HSE06 gives Mn substituting for Li (site 1 of 2) in beta-Li3PO4 (Pmn21) (8.33% Mn) (remark: doubtful) a calculated widest gap near the Fermi level of 2.724 eV. When undoped Li3PO4 (γ, Pnma) is measured, the band gap is 8.0 eV (single crystal). PBE gives a (010) slab of monoclinic Ge2 Ni1 Pt1 (P2$_1$/m) (t$_{film}$ = 3.6 Å) a work function of 4.84 eV. SevenNet-l3i5 (machine-learned potential) predicts that monoclinic Al2 Ga2 In1 Sb5 (Cm) has a formation energy of -0.14 eV/atom. LDA gives orthorhombic As2 Cu5 P2 Pd1 (Fmm2) a calculated band gap of 0.00 eV. revPBE predicts that a (010) slab of monoclinic Bi1 Sb3 Se2 Te4 (Cm) (t$_{film}$ = 8.4 Å) (remark: doubtful: it includes the strain energy of another functional's geometry) has a surface energy of 0.13 J/m2. PBE+D3(BJ) predicts that monoclinic Sb4 Se3 Te3 (Pm) has a lattice constant a of 11.66 Å, a lattice constant b of 4.113 Å, a lattice constant c of 12.30 Å, a density of 6.233 g/cm³, a mean distance to the nearest neighbour of 2.771 Å and a β of the conventional cell of 90.07 °. r2SCAN gives a (010) slab of monoclinic Al1 B3 Ga2 N6 (Cm) (t$_{film}$ = 12.9 Å) (remark: doubtful: the cells may differ in a second way, such as a distortion that only some of them made, so their differences needn't come from the stated change) an electron affinity of 2.85 eV. rigid-ion Morse (force field) predicts that cubic SrTiO3 (Pm-3m) has a volume of 12.1 Å³/atom. As measured, it has a volume of 11.91 Å³/atom (diffraction). PBE0@PBE gives a (11-20) slab of rhombohedral Al2 As1 Sb1 (R3m) (t$_{film}$ = 8.5 Å) a calculated band gap of 2.14 eV. MACE-MPA-0 (machine-learned potential) predicts that a neutral Cd vacancy in zincblende cadmium selenide (F-43m) (supercell size: 32 atoms, chemical potential limit: Se-rich) has a formation energy of 0.68 eV. r2SCAN+D3(BJ)-ATM predicts that a (100) slab of orthorhombic Hf3 O8 Zr1 (Cmmm) (t$_{film}$ = 3.4 Å) has a work function of 5.90 eV. PBE predicts that a (100) slab of tetragonal Al4 Cu1 Ru1 (I422) (t$_{film}$ = 6.0 Å) has a surface energy of 1.61 J/m2.